Calculations on ordered Cd0.4Zn0.6Te in R3m with PBEsol (remark: without LO-TO splitting) yield a highest optical phonon frequency at Γ of 192 cm-1.
Calculations on CuPS3 in P4_2/mnm (uniaxial strain ε = +3.6% along [001]) with r2SCAN yield a cell parameter a of 5.218 Å, a length of lattice vector c of 15.44 Å, a density of 3.013 g cm⁻³, an average nearest-neighbor distance of 2.101 Å, a smallest first-neighbour distance of sulfur of 2.027 Å and a distance from sulfur to the furthest atom in its first coordination sphere of 2.295 Å. Experimentally, unstrained CuPS3 (P42/mnm) has a = 5.256, c = 15.066 Å (X-ray diffraction).
With optB88-vdW, we obtain for ScInAl2N4 in C2/m an effective mass of electrons of 0.59 mₑ.
Calculations on Zn6S2TeSe3 in P1 with optB86b-vdW yield a computed bandgap energy of 1.28 eV.
With SevenNet-l3i5 (machine-learned potential), we obtain for ZrNbAs2 in P63mc (remark: without LO-TO splitting) a highest optical phonon frequency at Γ of 261 cm-1.
With PBEsol, we obtain for GaAl2As3 in P3m1 (+2% biaxial strain in the (10-10) plane, other dimensions held) a strain energy E_s of 9.247 meV per atom and an average in-plane stress (tensile positive) of 3.176 GPa.
With MS2, we obtain for TiSiO4 (titanium orthosilicate) in I-4m2 (remark: doubtful) a direction-averaged hole mass m_h (harmonic mean) of 3.726 mₑ.
With WC, we obtain for HfCr2SiC4 in P3m1 an average volume per atom of 11.5 Å3/atom.
Calculations on Cd5HgZn2Te8 in P3m1 with PET-OMAD-S (machine-learned potential) yield a bulk modulus B of 42 GPa.
With HISS, we obtain for SrHfNiAs2 in I-4m2 an average volume per atom of 21.6 Å3/atom.
With MACE-MPA-0 (machine-learned potential), we obtain for Sc3AlO6 in R-3 an E_f of -3.57 eV atom⁻¹.
Calculations on MgIn2GeN4 in I-42m with PBEsol (remark: doubtful) yield a ⟨ε_∞⟩ of 6.875 and a static refractive index n(0) averaged over directions of 2.622.
Calculations on AgGaSe2 (silver selenogallate) in P-4m2 with WC (remark: doubtful: it includes the strain energy of another functional's geometry) yield an E − E(I-42d) of 32.30 meV per atom.
With MACE-MPA-0+D3(BJ) (machine-learned potential), we obtain for LaY2Cu3O6 in C2/m a G_Hill of 34.70 GPa, a modulus of elasticity (Hill average) of 94.91 GPa, a max. Γ phonon freq. (computed cell) of 652.9 cm-1, a formation energy referenced to the R-3m phases of YCuO2 and LaCuO2 of 5.638 meV per atom, a ν (Hill average) of 0.368 and a longitudinal sound velocity v_l (polycrystalline) of 5.702 km s⁻¹.
Calculations on AgPbSeF in P4/nmm (-1.5% biaxial strain in the (001) plane, other dimensions held) with N12 yield a computed bandgap energy of 1.26 eV.
Calculations on KLiCdO2 in P3m1 with MACE-MPA-0 (machine-learned potential) yield a bulk modulus B of 51 GPa.
Calculations on ordered W0.75Mo0.25 in Pm-3n with r2SCAN yield a room-temperature resistivity of 13.6 μΩ-cm.
With GFN1-xTB (tight binding), we obtain for InAl2As3 in Imm2 (biaxially strained by -1.2% in the (001) plane) an average volume per atom of 22.6 Å3/atom.
With HSE06, we obtain for CaZrGeO5 in C2/c a computed bandgap energy of 5.69 eV.
Calculations on YAg4Ga in F-43m with PBEsol yield a G_Hill of 37.64 GPa, a modulus of elasticity (Hill average) of 100.2 GPa, a c11 of 133.7 GPa, a c12 of 80.82 GPa, a c44 of 47.71 GPa and a ν (Hill average) of 0.330.
Calculations on SrAgIn2Ge in I4mm with r2SCAN yield an average volume per atom of 24.9 Å3/atom.
Calculations on NbTaW2Mo4 in P4/mmm with PET-MAD-S 1.6 (machine-learned potential) yield a min. optical phonon freq. at Γ (imag. as negative) of 107.6 cm-1.
Calculations on TaIr in P4/mmm with PET-OMAD-S (machine-learned potential) yield a bulk modulus B of 279 GPa.
With MACE-MPA-0 (machine-learned potential), we obtain for CuNiSn in P4/nmm (remark: without LO-TO splitting) a highest optical phonon frequency at Γ of 190 cm-1.